DFT results

crystal, symmetry, case, method, volume per atom [Å³ per atom], experiment
Ba3S2Te, P-3m1, -, r2SCAN, 36.5, -
Ti5Ir, "P4/mmm, no. 123", -, PBEsol, 15.9, -
vacancy-ordered double perovskite Rb2SnCl6, -, -, PBEsol, 28.6, volume 28.94 Å³/atom (diffraction)
Zr2CTe, "P6_3/mmc, no. 194", -, PET-MAD-S 1.6 (machine-learned potential), 18.1, -
IBrCl2, P-1, -, r2SCAN+D4, 32.0, -
RbCaH2F, P4/mmm, +1.6% uniaxial strain along [100], PBEsol, 17.9, -
CrZnAl2, I-4m2, -, optPBE-vdW, 13.9, -
SiO2, "R32, no. 155", under an applied pressure of 20 GPa, r2SCAN, 11.9, SiO2 (P3221) at ambient pressure: volume 12.55 Å³/atom (diffraction)
Ti5Mo3, Pmm2, -, PBEsol, 15.9, -
PdPt5, "C2/m, no. 12", -, BLYP, 16.6, -
ordered Mg0.25Cd0.25Zn0.5Se, "Amm2, no. 38", -, MACE-MPA-0 (machine-learned potential), 26.1, -
BiCuSeO, "P4/nmm, no. 129", -, PBEsol, 16.9, -
CaSn2Te3, "P-3m1, no. 164", -, r2SCAN, 32.8, -
MoRhCu2, "P4/mmm, no. 123", -, PET-MAD-S 1.6 (machine-learned potential), 13.4, -
AlN, "P4_2/mnm, no. 136", -, r2SCAN+D3(BJ), 10.7, AlN (P63mc): volume 10.43 Å³/atom (diffraction)
Zr2CB, Pmma, -, PBEsol, 13.5, -
ScNbO4, "C2/c, no. 15", -, PBEsol, 10.8, -
Zn3S2Se, "R3m, no. 160", -, vdW-DF-cx, 20.5, -
GeSi3, P-4m2, at 1 GPa, GFN1-xTB (tight binding), 22.3, -
V3Au2, "I4/mmm, no. 139", -, PBEsol, 14.5, -
Ca2AlBiO6, "R3, no. 146", -, PBEsol, 12.7, -
TaW3, P2/m, -, r2SCAN+D3(BJ)-ATM, 16.2, -
ScAlSn, "Cmcm, no. 63", -, r2SCAN-L, 21.2, -
ZrTa3Ga2, "Fmm2, no. 42", -, PBEsol, 17.2, -
MgHfNi2, "Immm, no. 71", -, HISS, 14.6, -
Mo2Ni, I4/mcm, -, vdW-DF, 14.7, -
B19 TiPt, -, +4.5% axial strain in the [001] direction, HSE12s+SOC, 15.5, unstrained TiPt (Pm-3m): volume 16.26 Å³/atom (diffraction)
Cu3Au-type TiPt3, -, -, r2SCAN-L, 15.4, volume 14.80 Å³/atom (diffraction)
NbV2C2, "R-3m, no. 166", -, r2SCAN+rVV10+SOC, 11.1, -
MgHgZnSSe2, Cc, -, LDA, 24.0, -
Li3YSb2, P-3m1, -, PBEsol, 20.5, -
Ba2AgAu4Sb3, "P-4m2, no. 115", -, r2SCAN, 26.0, -